Calculated properties

Within r²SCAN, U3Ni3Bi4 in I-43d is found to have a largest site-resolved magnetic moment of 2.20 Bohr magnetons.
Within r²SCAN, SrTi2O2F4 in I4/mmm (remark: the magnetic order is undecided) is found to have a net magnetic moment μ of 0.11 μB/atom.
TiRuF6 in R-3 was studied in r²SCAN, where its ΔH_f equals -2.82 eV per atom.
Within r2SCAN+rVV10, BaAlPH2 in Pnma is found to have a ΔH_f of -0.68 eV per atom.
FeO in C2/m was studied in r2SCAN+U, where its largest site-resolved magnetic moment equals 3.58 Bohr magnetons, its volume magnetization μ_0M equals 0.05 T, its spin polarization ratio at the Fermi energy (absolute value) equals 83 % and its ferromagnetic stabilization energy relative to the lowest competing magnetic order equals -33 meV per magnetic atom. In experiments on FeO (Fm-3m), the ordered moment is 4.03 μB (for Fe, for the composition Fe₀.₉₉O, at 8 K, by neutron diffraction, on a powder).
Within r²SCAN, KAg2F7 in C2/c is found to have a net magnetic moment μ of 0.00 μB/atom.
Within GGA-PBE, NaCrO3 in #15 is found to have a largest site-resolved magnetic moment of 0.70 Bohr magnetons, a volume magnetization μ_0M of 0.17 T and a ferromagnetic stabilization energy relative to the lowest competing magnetic order of 0.0 meV per magnetic atom.
Within r²SCAN, MnIr2Al4 in R-3m is found to have a crystallographic density D_x of 8.71 g cm⁻³, an E_coh per atom of 5.40 eV per atom and a total DOS at the Fermi energy of 0.26 per eV per atom.
elpasolite Rb2NaAlF6 in Fm-3m was studied in r²SCAN, where its crystallographic density D_x equals 3.93 g cm⁻³ and its E_coh per atom equals 4.60 eV per atom.
DyCuAs2 in #129 was studied in GGA-PBE, where its volume per atom equals 18.8 Å³/atom. In the lab, DyCuAs2 (P4/nmm) shows a volume of 18.57 Å³/atom (295 K, diffraction).
Na2CdO2 in C2 was studied in r²SCAN, where its computed lowest direct bandgap equals 1.37 eV.
YNi3Fe4O12 in Im-3 was studied in r²SCAN (remark: the magnetic order is undecided), where its largest site-resolved magnetic moment equals 3.43 Bohr magnetons, its volume magnetization μ_0M equals 0.78 T and its spin polarization ratio at the Fermi energy (absolute value) equals 69 %.
Within r²SCAN, V4PdP5 in #194 is found to have a volume per atom of 14.2 Å³/atom.
Within PBE, unrelaxed, RbMn2ScTe4 in #67 is found to have a mean altermagnetic band splitting calculated with PBE of 0.074 eV, a largest altermagnetic splitting between spin-up and spin-down bands in PBE of 0.37 eV and a maximum site-resolved magnetic moment calculated with PBE of 4.05 Bohr magnetons.
Fe3V3O10 in #2 was studied in r2SCAN+U, where its formation energy ΔE_cp relative to the most competing phases equals 19 meV per atom.
Sr2FePtO6 in R-3 was studied in r²SCAN, where its largest site-resolved magnetic moment equals 3.71 Bohr magnetons, its volume magnetization μ_0M equals 0.00 T, its spin polarization ratio at the Fermi energy (absolute value) equals 0.0 % and its ferromagnetic stabilization energy relative to the lowest competing magnetic order equals -31 meV per magnetic atom.
Within r2SCAN+rVV10, K2HgSnTe4 in I-42m is found to have a shear modulus μ of 12.8 GPa and a Young modulus of 32 GPa.
Cs2PdI4Br2 in #139 was studied in r2SCAN+rVV10, where its net magnetic moment μ equals 0.00 μB/atom.
Within r2SCAN+rVV10, gadolinium(III) telluride (Gd2Te3) in #148 is found to have a crystallographic density D_x of 6.29 g cm⁻³, a formation energy ΔE_cp relative to the most competing phases of 92 meV per atom and an E_coh per atom of 4.77 eV per atom. Measurements on Gd2Te3 (orthorhombic, Pnma) find a density of 7.7 g/cm³ (298 K).
Tl5Mo6Te8 in Pm was studied in r²SCAN, where its ΔH_f equals -0.32 eV per atom.
Cs3RbAu4 in Pm-3m was studied in GGA-PBE, where its ΔH_f equals -0.30 eV per atom.
LaZn3P3 in #194 was studied in r²SCAN, where its crystallographic density D_x equals 4.96 g cm⁻³, its formation energy ΔE_cp relative to the most competing phases equals 7 meV per atom and its E_coh per atom equals 3.40 eV per atom.
K2Hg3O4 in #12 was studied in r²SCAN, where its net magnetic moment μ equals 0.00 μB/atom.
Within GGA-PBE, Mg5Be2B12 in P2/m is found to have a crystallographic density D_x of 2.52 g cm⁻³, a formation energy ΔE_cp relative to the most competing phases of -2 meV per atom, an E_coh per atom of 4.86 eV per atom and a total DOS at the Fermi energy of 0.17 per eV per atom.